Calculated properties

HSE06 predicts that MoSSe (No. 187) (under biaxial strain of -2.25% in the (0001) plane) has a calculated band gap E_g of 1.34 eV. As measured, MoSSe (P3m1) has an optical gap of 1.78 eV (film, 1 layer, 0 K, photoluminescence of the neutral exciton).

rev-vdW-DF2 gives SiBr4 (P21/c) (+0.5% biaxial strain in the (100) plane) a calculated band gap E_g of 3.76 eV.

PBE0 gives RbZn4As3 (No. 123) a calculated band gap E_g of 1.24 eV. When it is measured, the band gap is 0.58 eV (polycrystal, Arrhenius fit of intrinsic resistivity above 595 K).

r²SCAN+D3(BJ) gives epsilon-GaTe (P-6m2) a calculated band gap E_g of 0.48 eV. Measurements on GaTe (layered, C2/m) find a band gap of 1.8 eV (0 K).

PBE gives Ga2PAs (No. 156) (applied [11-20]–[1-100] shear of +4.5%) a calculated band gap E_g of 0.72 eV. Experiment gives unstrained Ga2PAs (alloy, F-43m) a band gap of 2.0 eV (300 K).

HSE06 predicts that geikielite (MgTiO3) has a calculated band gap E_g of 5.30 eV. As measured, it has a band gap of 3.7 eV (298 K).

rSCAN gives FePtNi6 (No. 123) (under biaxial strain of +1% in the (110) plane) a calculated band gap E_g of 0.00 eV.

HSE06@PBE gives BaMgOS (No. 160) a calculated band gap E_g of 3.71 eV.

r2SCAN predicts that PbSnPF (No. 38) has a calculated band gap E_g of 0.00 eV.

LDA predicts that Sr2ZrTiO6 (No. 123) (at 4 GPa) has a calculated band gap E_g of 1.90 eV.

PBEsol gives Sc4IrPtGa2 (R-3m) (-0.8% biaxial strain in the (0001) plane) a calculated band gap E_g of 0.00 eV.

TPSS gives AuGaSSe (No. 160) a calculated band gap E_g of 0.00 eV.

HSE06@PBE predicts that dolomite-type SrB2SnO6 (under biaxial strain of +2% in the (0001) plane) has a calculated band gap E_g of 5.21 eV.

r2SCAN gives TaNbC (P3m1) (P3m1 order with 17% unlike pairs) a calculated band gap E_g of 0.00 eV.

GW (G₀W₀@PBEsol) predicts that cubic BaZrO3 (Pm-3m) has a calculated band gap E_g of 4.69 eV. As measured, it has a band gap of 5.1 eV (powder, UV-vis diffuse reflectance).

HSE06@PBE gives cotunnite PbF2 a calculated band gap E_g of 5.66 eV. Experimentally, PbF2 (phase not stated) has a band gap of 5.8 eV (300 K).

WC gives CaMgF4 (P4/mmm) (-2% biaxial strain in the (100) plane) a calculated band gap E_g of 6.21 eV.

PBE0@PBE predicts that 2H-SiC (No. 186) has a calculated band gap E_g of 3.82 eV. In the lab, it shows a band gap of 3.2 eV (2H).

LDA gives a sheet of GeSb2S4 (-0.5% biaxial strain in its plane) (remark: doubtful: the gap is so narrow that the bands may be crossed or inverted) a calculated band gap E_g of 0.07 eV.

PBE0@PBE gives MgZnAl4O8 (F-43m) (-3% uniaxial strain along [001]) a calculated band gap E_g of 6.95 eV.

rev-vdW-DF2 gives Y2Se3 (No. 62) (biaxially strained by +2% in the (001) plane, cell otherwise fixed) a calculated band gap E_g of 0.45 eV.

PBE gives SiGe7 (No. 215) a calculated band gap E_g of 0.00 eV.

HSE06 gives CuSn2SbBr8 (No. 99) a calculated band gap E_g of 1.56 eV.

r²SCAN+rVV10 predicts that Mg2Br3I (P3m1) (at 2 GPa) has a calculated band gap E_g of 3.79 eV.